Calculated properties

crystal, space group, system, theory, average volume per atom [Å3/atom], lab value
cubic CsPbBr3, Pm-3m, -, PBE, 43.4, volume = 40.45 Å³/atom (diffraction)
Si, C2/m, at 10 GPa, PBE, 14.5, "Si (Fd-3m) at ambient pressure: volume = 20.02 Å³/atom (298 K, diffraction)"
monoclinic aluminum bismuth iron oxide AlBi2FeO6, C2/m, -, PBEsol, 11.0, -
rhombohedral titanium vanadium oxide TiVO3, R-3, -1% isotropic strain within the (11-20) plane, PET-OMat-S (machine-learned potential), 10.9, -
hcp Pt, P63/mmc, +4.5% biaxial strain in the (0001) plane, LAK, 16.7, unstrained Pt (Fm-3m): volume = 15.08 Å³/atom (diffraction)
hexagonal manganese aluminum arsenide Mn2AlAs3, P-6m2, under 9 GPa pressure, MACE-MPA-0 (machine-learned potential), 15.1, -
MnP-type FeP, -, -, PBE, 11.3, volume = 11.80 Å³/atom (diffraction)
tetragonal SiWO5, I4mm, -, vdW-DF2, 15.5, -
tetragonal strontium titanium ruthenium oxide Sr2TiRuO6, P4/mbm, -1% isotropic strain within the (001) plane, PBE, 12.1, -
Ba2CoWO6, Fm-3m, -, PET-OMat-S (machine-learned potential), 13.9, volume = 13.30 Å³/atom (diffraction)
2H-WS2, -, -, rVV10, 18.6, volume = 17.68 Å³/atom (diffraction)
tetragonal cesium cobalt arsenide CsCo2As2, I4/mmm, -, PET-OMat-S (machine-learned potential), 22.1, -